Computed values

Compound & Space group & System & Functional & Result & observed \\
\hline
Ga$_{2}$Sc$_{6}$N & Fm$\bar{3}$m, #225 & - & r2SCAN & volume 18.8 Å^3/atom & - \\
LiSbO3 & Pnna & - & r2SCAN & calculated band gap 3.18 eV & - \\
Y$_{3}$AsS$_{3}$ & I4$_{1}$32, #214 & - & HSE06 & calculated smallest direct gap 1.35 eV; calculated electronic band gap E$_{g}$ with SOC included 1.27 eV & - \\
Cu$_{4}$Se$_{3}$ & P6$_{3}$/m, #176 & - & r2SCAN & shear elastic modulus 12 GPa; elastic modulus (E) 32 GPa & - \\
hexagonal MoTe$_{2}$ & - & - & r2SCAN+rVV10 & calculated smallest direct gap 1.13 eV; calculated electronic band gap E$_{g}$ with SOC included 0.99 eV & smallest direct gap 1.06 eV (roughly, as the A exciton's energy, at an unstated temperature, by spectroscopic ellipsometry, on exfoliated multilayer flakes), band gap 0.96 eV (2H (alpha), 77 K, scanning tunneling spectroscopy) \\
MnFe6Co & P4/mmm & (111) surface & r2SCAN & surface formation energy 2.53 J m-2 & - \\
TaWC2 & P63/mmc & (10-10) surface & r2SCAN & surface formation energy 2.59 J m-2 & - \\
La5BiS9 & Cmc21 & - & r2SCAN+rVV10 & net magnetization 0.00 μB/atom & - \\